Calculated properties

Within PBE+D3(BJ), gamma-copper(I) bromide (uniaxial strain ∥ [111]: +2%, transverse dimensions constant) (remark: without LO-TO splitting) is found to have a highest zone-center phonon of 146 cm⁻¹. As measured, unstrained CuBr (F-43m) has a highest zone-centre phonon of 138 cm⁻¹ (single crystal, 80 K, Raman).
B2 cesium chloride (P = 1.5 GPa) was studied in GW (G₀W₀@LDA), where its calculated band gap equals 7.82 eV. In experiments on CsCl (Pm-3m) at ambient pressure, the band gap is 8.3 eV.
Within PBE, ScLuO3 (space group R-3c, no. 167) is found to have a lowest optical phonon at the zone centre (negative if imaginary) of -237.8 cm⁻¹.
Within WC, SnGe6Si (space group R3m, no. 160) ((11-20)-plane biaxial strain: +2%) is found to have a volume of 25.3 Å³ per atom.
Within LDA, NaCuO (space group I4/mmm) (+2% biaxial strain in the (001) plane) is found to have a volume of 14.6 Å³ per atom. Experiment gives unstrained NaCuO (I4/mmm) a volume of 15.27 Å³/atom (diffraction).
Within PBEsol, PdTi3Ge2Si2 (space group Pm) is found to have a density of states within about 0.2 eV of the Fermi level of 0.656 states/eV per atom.
Within PBEsol, BaSnHf2O6 (space group Pmm2, no. 25) ((001)-plane biaxial strain: +0.8%) is found to have an energy relative to the unstrained cell of 1.480 meV/atom and a mean in-plane stress, positive in tension of 2.346 GPa.
cupric oxide (space group P4_2/mmc, no. 131) was studied in SevenNet-l3i5 (machine-learned potential), where its volume equals 11.1 Å³ per atom. In experiments on CuO (C2/c), the volume is 9.85 Å³/atom (diffraction).
Within PBE+U, K3V3O8 (space group P-3m1, no. 164) is found to have a formation energy of -2.44 eV per atom.
BaK2S2 (space group P-3m1, no. 164) was studied in r2SCAN+D3(BJ) (remark: without LO-TO splitting), where its highest zone-center phonon equals 210 cm⁻¹.
Within GW (G₀W₀@PBE), GeSi3 (space group P3m1, no. 156) ((10-10)-plane biaxial strain: +2%) is found to have a calculated smallest direct gap of 1.087 eV.
Al4PAs2Sb (space group Amm2) was studied in PET-OMat-S (machine-learned potential), where its formation energy equals -0.39 eV per atom.
PbFeO2 (space group P4/mmm, no. 123) was studied in MACE-MPA-0 (machine-learned potential) (remark: doubtful: it relaxed to a cell whose proportions differ from the given one's by over 8%), where its shear modulus (Hill average) equals 53.72 GPa, its Young's modulus (Hill average) equals 140.2 GPa, its elastic constant C11 equals 202.9 GPa, its elastic constant C12 equals 118.7 GPa, its elastic constant C13 equals 70.05 GPa and its elastic constant C33 equals 169.6 GPa.
SrEu (space group Cmmm) was studied in r2SCAN, where its magnetic moment equals 0.00 μB per atom.
Within PBEsol, LiRuN (space group P63mc) (+0.8% biaxial strain in the (0001) plane) is found to have a strain normal to the (0001) plane of -0.716 %.
Within PBEsol, CaSrTi2O6 (space group Pmm2) is found to have a density of 4.526 g/cm³, a mean distance to the nearest neighbour of 2.019 Å, a lattice constant a of 3.857 Å, a lattice constant b of 7.710 Å, a lattice constant c of 3.941 Å and a mean distance from the Sr site to its 4 nearest neighbours of 2.666 Å.
In3Ga4AlSe8 (space group P3m1, no. 156) ([1-100] axis strained uniaxially by +2%) was studied in MACE-MPA-0+D3(BJ) (machine-learned potential), where its energy relative to the unstrained cell equals 2.209 meV/atom and its uniaxial stress, positive in tension equals 1.329 GPa.
spinel cadmium thioaluminate was studied in HSE06@PBE, where its calculated band gap equals 3.51 eV. As measured, CdAl2S4 (I-4) has an optical gap of 3.94 eV (assuming a direct transition, at 85 K, from optical transmittance and reflectance, on a single crystal).
WCuAl4 (space group Cmme, no. 67) was studied in PBEsol, where its density of states within about 0.4 eV of the Fermi level equals 0.518 states/eV per atom.
Within PBE, TaVO5 (space group I4mm, no. 107) is found to have a formation energy of -2.42 eV per atom.
InCuO (space group Cmme, no. 67) (P = 10 GPa) was studied in SevenNet-l3i5 (machine-learned potential), where its volume equals 13.6 Å³ per atom.
Within PBEsol, rutile ZnF2 (space group P42/mnm) is found to have a static dielectric constant of 7.8.
Within r2SCAN, CoZnOTe (space group R3m, no. 160) is found to have a density of states within about 0.2 eV of the Fermi level of 0.425 states/eV per atom and a mean Fermi velocity of 2.620 10⁵ m/s.
zirconium diselenide (space group Fm-3m, no. 225) was studied in r2SCAN+rVV10, where its mean Fermi velocity equals 3.297 10⁵ m/s, its elastic constant C11 equals 181.1 GPa, its elastic constant C12 equals 49.27 GPa and its elastic constant C44 equals -4.82 GPa.